When Ca2LaNi5 (P-3m1) is calculated with r2SCAN+rVV10, the enthalpy of formation is -0.1 eV atom⁻¹.

We ran r2SCAN meta-GGA on Mg2PdO4 (Cm) and found that its density ρ is 4.77 g/cm3, its ΔE vs. competing phases is 38 meV per atom and its E_coh is 4.61 eV atom⁻¹.

When TiSeS (P-3m1) is calculated with r2SCAN+rVV10, the volume is 21 Å^3/atom.

We ran the study of doping limits (r2SCAN, against HSE06's band edges) on InGaN2 (Pna21) and found that its n-type doping limit (E_CBM − E_F) is -1.89 eV and its p-type Fermi-level pinning energy above the valence-band maximum is 0.13 eV.

When Na2LiAlH6 (P21/c) is calculated with r2SCAN meta-GGA, the enthalpy of formation is -0.3 eV atom⁻¹.

We ran r2SCAN meta-GGA on CaMoTeO6 (P-421m) and found that its theoretical band-gap energy is 3.6 eV.

We ran r2SCAN+U on Li2MnHfO4 (P4122) and found that its maximum magnetic moment on an individual atom is 4.20 μB, its saturation magnetisation μ_0M_s is 0.00 T and its energy advantage of parallel spin alignment over the best alternative arrangement is -21 meV per magnetic atom.

We ran r2SCAN+rVV10 on BaB2C5 (C2) and found that its net magnetization is 0.0 μ_B/atom.

We ran r2SCAN+rVV10 on germanium diiodide (Fddd) and found that its compression modulus is 20 GPa.

When AcAsS (P21/m) (start: r²SCAN) is calculated with GW (G0W0 from r2SCAN), the theoretical band-gap energy is 1.1 eV.

We ran r2SCAN+rVV10 on tantalum disulfide (P-6c2) and found that its enthalpy of formation is -1.2 eV atom⁻¹. Experiment gives TaS2 (hexagonal) a formation enthalpy of -1.223 eV/atom (298 K).

When L12 scandium trialuminide is calculated with r2SCAN meta-GGA, the enthalpy of formation is -0.5 eV atom⁻¹. In the lab, ScAl3 (Pm-3m) shows a formation enthalpy of -174 kJ/mol, or -0.451 eV/atom (L12 ordered cubic, 300 K).

When Ba2V3O8 (Pba2) is calculated with r2SCAN+U, the volume is 16 Å^3/atom.

When the (001) face of Ti4WC5 (I4/m) is calculated with r2SCAN meta-GGA, the E_vac − E_F is 3.9 eV.

When HfSe2I2 (C2/m) is calculated with r2SCAN+rVV10, the net magnetization is 0.0 μ_B/atom.

When SrCa(O2)2 (P4/mmm) is calculated with r2SCAN meta-GGA, the enthalpy of formation is -2.1 eV atom⁻¹.